Calculated properties

Formula	Space group	System	Theory	Remark	Result	measured
Sc3AlN4	P21/m	-	DFT-LDA	doubtful: it includes the strain energy of another functional's geometry	E_f -2.07 eV per atom	-
Sn4SeSTe2	P2/m, monoclinic	-	DFT (PBEsol)	-	volume per atom 27.9 A^3/atom	-
Al4Se3S	P3m1, trigonal	-	PBE+D3(BJ)	-	minimum optical phonon frequency ω_min at the Γ point (imaginary modes negative) 21.93 cm-1; one-third of the trace of the high-frequency dielectric tensor 6.547	-
MgZnSe2	Pmc2_1, orthorhombic	-	DFT-LDA	-	transverse wave speed cT in a polycrystalline solid 2.108 km s⁻¹; Debye characteristic temperature from elastic data 244.7 K	-
Hf3C2N	C2/m, monoclinic	+2.25% equibiaxial strain in (010)	DFT (PBEsol)	-	density of states within about 0.4 eV of the Fermi energy 0.201 states/eV per atom; E_strain 21.46 meV atom⁻¹; mean in-plane stress σ∥ (positive = tensile) 12.44 GPa	-
zinc-blende InP	-	-	GFN1-xTB (tight binding)	-	Hill-averaged shear modulus GH 25.97 GPa; isotropic Young's modulus in the Voigt–Reuss–Hill (VRH) scheme 69.11 GPa; elastic tensor component C11 91.39 GPa; elastic tensor component C12 56.35 GPa; elastic tensor component C44 33.80 GPa; Poisson's ratio (Voigt–Reuss–Hill average) 0.331	shear modulus = 34.3 GPa (isotropic average of measured elastic constants), Young's modulus = 86 GPa, C11 = 102.2 GPa (zinc-blende, single crystal, 298 K, average of three measurements, ultrasound velocity), C12 = 57.6 GPa (cubic ZnS structure), C44 = 46 GPa, Poisson's ratio = 0.292 (isotropic average of measured elastic constants)
Zn4S2SeTe	P3m1, trigonal	-	DFT (PBEsol)	without LO-TO splitting	ω_max(Γ) 329 cm-1	-
Sr3CoGe5O14	P321, trigonal	-	DFT (r2SCAN)	-	magnetic moment 0.13 Bohr magnetons per atom	-
Ge2BiSbTeSe4	Cm, monoclinic	-2.4% equibiaxial strain in (100)	PET-OMat-S (machine-learned potential)	-	E_strain 7.698 meV atom⁻¹; mean in-plane stress σ∥ (positive = tensile) -1.792 GPa	-
Ge2Ga2S5	P-3m1, trigonal	-	MS2	doubtful: it includes the strain energy of another functional's geometry	E_f -0.41 eV per atom	-
AuAg9InSn	P4mm	-	PET-OMAD-S (machine-learned potential)	-	elastic tensor component C44 37.56 GPa; Poisson's ratio (Voigt–Reuss–Hill average) 0.376; longitudinal sound velocity vl (polycrystalline) 3.602 km s⁻¹; transverse wave speed cT in a polycrystalline solid 1.608 km s⁻¹; Debye characteristic temperature from elastic data 207.9 K	-
beta-Si3N4	-	at 5 gigapascals	DFT (PBEsol)	-	hole effective mass (harmonic mean over directions) 0.992 m_e	-
Hf4ZrC2N3	Imm2, orthorhombic	-1% equibiaxial strain in (001)	DFT (PBE)	-	a-axis length 3.232 Å; b 4.543 Å; unit-cell parameter c 16.39 Å; crystal density 12.02 g/cc; mean NN distance 2.261 Å; shortest Zr–X distance (X in the first shell) 2.272 Å	-
Mg6CuS7	R-3m, rhombohedral	-	MACE-MPA-0 (machine-learned potential)	-	E_f -1.20 eV per atom	-
ZrSiO4	R-3m, rhombohedral	-	DFT (PBE)	-	E_f -2.87 eV per atom	ZrSiO4 (zircon, I41/amd): formation enthalpy = -2033.4 kJ/mol, or -3.5125 eV/atom (298 K)
HfSi5C3Ge3	Pm, monoclinic	-	PET-OMat-S (machine-learned potential)	-	volume per atom 15.6 A^3/atom	-
CoPt3Ge2Si2	Pm, monoclinic	-	DFT (r2SCAN)	-	calculated VBM–CBM gap 0.00 eV	-
RhCoPt2	C2/m, monoclinic	+1% uniaxial deformation along [001]	SevenNet-l3i5 (machine-learned potential)	-	volume per atom 14.5 A^3/atom	-
CsGeBrI2	P4/mmm, tetragonal	-	PET-MAD-S 1.6 (machine-learned potential)	without LO-TO splitting	ω_max(Γ) 66 cm-1	-
ZnSnO2	P4mm, tetragonal	-	r2SCAN+rVV10	-	hole effective mass (harmonic mean over directions) 0.974 m_e	-
SeS	P1	P1 order with 67% unlike pairs	PBEsol+D3	-	relative energy taking the C2 atomic ordering with 100% unlike-species pairs as zero -23.54 meV atom⁻¹	-
TiPt2Pd	P4mm	-	MACE-MPA-0 (machine-learned potential)	without LO-TO splitting	ω_max(Γ) 235 cm-1	-
CoAgTe4	P2/m, monoclinic	(001) biaxial strain, ε∥ = +1.5%, ε⊥ = 0	DFT-LDA	-	density of states within about 0.2 eV of the Fermi energy 0.563 states/eV per atom	-
Cs2MoNaF6	Fm-3m, cubic	-	DFT (PBE)	doubtful	largest atomic spin magnetic moment 1.705 μ_B	-
MgGeSb2	Pna2_1, orthorhombic	-	DFT (PBEsol)	-	volume per atom 31.2 A^3/atom	-
tetragonal PbTiO3	P4mm, tetragonal	+1% equibiaxial strain in (001)	DFT (PBEsol)	-	hole effective mass (harmonic mean over directions) 0.473 m_e	-
In3AlN4	R3m, rhombohedral	-2% equibiaxial strain in (10-10)	SevenNet-0 (machine-learned potential)	-	E_strain 8.991 meV atom⁻¹; mean in-plane stress σ∥ (positive = tensile) -4.969 GPa	-
NaKCl2	R-3m	-	DFT (PBE)	-	calculated Eg^dir 4.949 eV	-
GaAl3N4	P-43m, cubic	-	PET-MAD-S 1.6 (machine-learned potential)	-	E_f -1.40 eV per atom	-
PtRhCo2	R-3m, rhombohedral	-	DFT (PBEsol)	doubtful	magnetic moment 1.10 Bohr magnetons per atom	-
VMoSe3Te	P3m1	on the lattice of WMoSe3Te	DFT (PBE)	-	magnetic moment 0.14 Bohr magnetons per atom	-
YScAlN3	Imm2, orthorhombic	+2.4% uniaxial deformation along [001]	DFT-LDA	doubtful: the gap is so narrow that the bands may be inverted	electron effective mass 0.28 m_e	-